In5NP3As in Imm2 / r2SCAN+D3(BJ) / calculated minimum direct energy gap 0.253 eV
indium gallium aluminum arsenide (InGaAlAs3) in Imm2, No. 44 / DFT-LDA / calculated minimum direct energy gap 0.172 eV
baddeleyite-type TiO2 in P2_1/c, No. 14 / HSEsol / calculated minimum direct energy gap 3.821 eV; vs experiment: TiO2 (anatase, I41/amd): smallest direct gap = 3.5 eV
Zn2SeTe in R3m, No. 160, (11-20) slab, 4.2-Å-thick slab / PBE0@PBE / calculated minimum direct energy gap 3.945 eV; vs experiment: bulk ZnSe0.5Te0.5 (alloy, F-43m): band gap = 2.3 eV
thallium gallium telluride (TlGaTe2) in I4/mcm, No. 140, (1 0 0) slab, 4.2-Å-thick slab / HSE06@PBE / calculated minimum direct energy gap 1.293 eV
Ga6P3Sb2As in C2, (100) surface, 18.4 Å film / DFT (PBEsol) / calculated minimum direct energy gap 0.687 eV
GaS in P63mc, sheet, 2 layers / HSE06@PBE / calculated minimum direct energy gap 3.176 eV; vs experiment: bulk GaS (P63/mmc): smallest direct gap = 2.8 eV (298 K, approximate one-photon absorption edge)
α-PtO2 in P-3m1, No. 164 / r2SCAN meta-GGA / calculated minimum direct energy gap 2.243 eV
MoSeTe in P6_3mc, No. 186, free-standing 2D crystal, 2-layer stack / HSEsol / calculated minimum direct energy gap 1.305 eV
In2CuPS2 in I-4m2, No. 119, (1 0 0) slab, 4.0-Å-thick slab / DFT (PBE) / calculated minimum direct energy gap 0.847 eV
titanium sulfide (TiS2) in I-42d, No. 122, (1 1 0) slab, 5.7-Å-thick slab / DFT (PBEsol) / calculated minimum direct energy gap 1.192 eV
zinc-blende SnGe, (1 1 0) slab, 4.4 Å thick hydrogen-passivated film / r2SCAN+rVV10 / calculated minimum direct energy gap 1.989 eV
rutile HfO2 in P4_2/mnm, No. 136, (0 0 1) slab, 6.4-Å-thick slab / HSE03 / calculated minimum direct energy gap 5.435 eV; vs experiment: bulk HfO2 (phase not stated): smallest direct gap = 5.9 eV
tin oxide (SnO2) in P3_221, No. 154, (0001) slab, 14.6-Å-thick slab / HSE06@PBE / calculated minimum direct energy gap 3.263 eV; vs experiment: bulk SnO2 (rutile, P42/mnm): band gap = 3.5 eV
M'-TaYO4 in P2/c, No. 13, (0 1 0) slab, 11.1-Å-thick slab / DFT (PBE) / calculated minimum direct energy gap 4.294 eV; vs experiment: bulk TaYO4 (C2/c): optical gap = 5.0 eV (single crystal, absorption edge from Tauc plots of polarized transmittance)
Li4SiGeO6 in Cm, No. 8, (0 1 0) slab, 9.5-Å-thick slab / DFT (PBEsol) / calculated minimum direct energy gap 4.243 eV
β-Ge3N4, (0001) slab, 7.7-Å-thick slab / HSE06@PBE / calculated minimum direct energy gap 1.951 eV
SnGeSe2 in Pmc2_1, No. 26, free-standing 2D crystal, 4-layer stack / HSE06@PBE (remark: doubtful: the step to a band edge, which was taken from another method's bands, may not hold here) / calculated minimum direct energy gap 0.713 eV
H2CdO2 in P-3m1, sheet, 2 layers / r2SCAN+D3(BJ) / calculated minimum direct energy gap 2.619 eV
LiSbF2Br2 in Pmn2_1, No. 31, (1 0 0) slab, 7.8-Å-thick slab / PBE0@PBE / calculated minimum direct energy gap 4.861 eV
magnesium cadmium zinc oxide (Mg2CdZnO4) in R3m, No. 160, (11-20) slab, 6.2-Å-thick slab / HSE06 hybrid DFT / calculated minimum direct energy gap 2.500 eV
magnesium zinc sulfide (MgZn4S5) in R3m, No. 160, (11-20) slab, 5.8-Å-thick slab / HSEsol / calculated minimum direct energy gap 3.810 eV
mercury phosphide (HgP4) in P2_1/c, No. 14, (0 1 0) slab, 7.8-Å-thick slab / r2SCAN+rVV10 / calculated minimum direct energy gap 0.799 eV
indium sulfide (InS) in P6_3/mmc, No. 194 / HSE06@PBE / calculated minimum direct energy gap 1.527 eV; vs experiment: InS (β, orthorhombic): smallest direct gap = 2.58 eV